Simulation summary

Ta2O5 (Cm) by DFT-PBE -> average volume per atom 13.2 A^3/atom [expt.: Ta2O5 (Pmmm): volume 12.73 Å³/atom (diffraction)]
SC16 gallium monoarsenide, biaxially strained by -3% in the (111) plane by Tersoff (force field) -> average volume per atom 20.2 A^3/atom [expt.: unstrained GaAs (F-43m): volume 22.59 Å³/atom (diffraction)]
monoclinic Ni2GeSi (No. 6) by DFT-PBE -> average volume per atom 12.6 A^3/atom
N2OBr (R-3m) by rev-vdW-DF2 -> average volume per atom 14.3 A^3/atom
tetragonal Cd2ZnS2Se (No. 119) by DFT (LDA) -> average volume per atom 22.9 A^3/atom
tetragonal ScBiO2Te (No. 107), biaxially strained by -2% in the (110) plane by PET-OMAD-S (machine-learned potential) -> average volume per atom 17.2 A^3/atom
trigonal VW2Mo3C6 (No. 156) by DFT (r2SCAN) -> average volume per atom 10.2 A^3/atom
tetragonal YCd4BiO4 (No. 123) by DFT (r2SCAN) -> average volume per atom 18.4 A^3/atom
orthorhombic SnSi4C5 (No. 44), biaxially strained by -1.5% in the (001) plane by DFT-PBE -> average volume per atom 11.3 A^3/atom
orthorhombic thallium(I) metavanadate (No. 57) by PBE+U -> average volume per atom 18.1 A^3/atom
trigonal GeSnS3Se (No. 156), biaxially strained by -1.5% in the (0001) plane by r2SCAN+rVV10 -> average volume per atom 21.8 A^3/atom
cubic aluminium monoxycarbide (No. 216) by SevenNet-l3i5+D3(BJ) (machine-learned potential) -> average volume per atom 11.4 A^3/atom
tetragonal Pb2HfZrO6 (No. 87) by SevenNet-0 (machine-learned potential) -> average volume per atom 14.4 A^3/atom
fresnoite (Ba2TiSi2O8), biaxially strained by +1.5% in the (001) plane by MACE-MPA-0 (machine-learned potential) -> average volume per atom 15.5 A^3/atom [expt.: unstrained Ba2TiSi2O8 (P4bm): volume 14.57 Å³/atom (diffraction)]
orthorhombic Hf2Ag (No. 69) by SevenNet-l3i5 (machine-learned potential) -> average volume per atom 20.8 A^3/atom
monteponite (cadmium monoxide) by DFT-PBEsol -> average volume per atom 13.0 A^3/atom [expt.: volume 12.94 Å³/atom (diffraction)]
monoclinic Co3Sn3Si (No. 8), biaxially strained by +2% in the (001) plane by DFT (LDA) -> average volume per atom 16.2 A^3/atom
tetragonal Fe6PtNi (No. 123), uniaxial [110] strain of +1.5% by PET-OMat-S (machine-learned potential) (remark: doubtful: it relaxed to a cell whose proportions differ from the given one's by over 8%) -> average volume per atom 12.3 A^3/atom
Mg2ZnO3 (P-3m1), -2.4% uniaxial strain along [0001] by rigid-ion Morse (force field) -> average volume per atom 9.3 A^3/atom
monoclinic Y3Sc2Al3N8 (No. 8) by DFT (r2SCAN) -> average volume per atom 12.4 A^3/atom
WP2 (C2/m) by DFT-PBEsol -> average volume per atom 14.4 A^3/atom [expt.: volume 14.60 Å³/atom (diffraction)]
triclinic Re2O4Cl5 (No. 1), biaxially strained by -0.75% in the (001) plane by rev-vdW-DF2 -> average volume per atom 21.6 A^3/atom [expt.: unstrained Re2O4Cl5 (P1): volume 22.82 Å³/atom (diffraction)]
cubic Ba7CaHf8O24 (No. 221) by SevenNet-l3i5+D3(BJ) (machine-learned potential) -> average volume per atom 14.5 A^3/atom
rhombohedral Hg4ZnS5 (No. 160) by Stillinger-Weber (force field) -> average volume per atom 23.9 A^3/atom